Calculated properties

PBEsol predicts that SrPt2GaAl (I-4m2) has a formation enthalpy of -0.88 eV atom⁻¹.
HSE06+D3(BJ) gives trigonal Pt5SSe4Te5 (P3m1) (+0.5% biaxial strain in the (0001) plane) an electronic DOS in a window of about ±0.4 eV centered on the Fermi energy of 0.308 states/eV per atom.
PBEsol predicts that cubic MoPt3 (Pm-3m) has a net magnetization of 0.43 Bohr magnetons per atom.
LDA predicts that UPb (P4/mmm) has a net magnetization of 1.33 Bohr magnetons per atom.
PBEsol predicts that orthorhombic PbAu2GeO4 (I222) has an average volume per atom of 16.1 A^3/atom.
PET-OMat-S (machine-learned potential) predicts that monoclinic PdNi2 (C2/m) has a formation enthalpy of 0.03 eV atom⁻¹.
r2SCAN gives monoclinic Ta2WMo6 (C2/m) (-2% uniaxial strain along [001]) a cell parameter a of 13.23 Å, a b of 4.511 Å, a lattice constant c of 5.174 Å, a calculated density of 12.93 g/cm3, a mean nearest-neighbor separation of 2.709 Å and a d_min(Mo–first shell) of 2.699 Å.
SevenNet-l3i5 (machine-learned potential) gives cubic KNiCl3 (Pm-3m) (remark: not the ground state) a lowest ω_opt(Γ) (< 0 if imaginary) of 74.37 cm⁻¹.
LDA gives rhombohedral Ca4Ir4Si3Ge (R3) a formation enthalpy of -0.68 eV atom⁻¹.
LDA gives tetragonal MnCo2PtNi4 (P4/mmm) a net magnetization of 0.95 Bohr magnetons per atom.
r2SCAN gives orthorhombic PtCu3Al (Imm2) a calculated VBM–CBM gap of 0.00 eV.
PBEsol gives rhombohedral BiScO3 (R3c) an average volume per atom of 13.5 A^3/atom. When BiScO3 (C2) is measured, the volume is 13.73 Å³/atom (diffraction).
PBEsol+SOC gives Co5Al (P4/mmm) an electronic DOS in a window of about ±0.2 eV centered on the Fermi energy of 1.193 states/eV per atom, a largest atomic spin magnetic moment of 1.736 Bohr magnetons and a maximum absolute local orbital moment of 0.084 Bohr magnetons.
HSE06 gives rhombohedral Mg4Au3Al (R-3m) (remark: doubtful: it includes the strain energy of another functional's geometry) a formation enthalpy of -0.44 eV atom⁻¹.
r2SCAN+rVV10 predicts that Si9C7 (P3m1) has a calculated density of 3.107 g/cm3, a mean nearest-neighbor separation of 1.884 Å, a cell parameter a of 2.830 Å, a lattice constant c of 25.96 Å and an average distance from the Si site to its first coordination shell of 2.356 Å.
PBEsol gives Fe8Pt6CoPd (P-1) (at 15 GPa) an average volume per atom of 12.3 A^3/atom.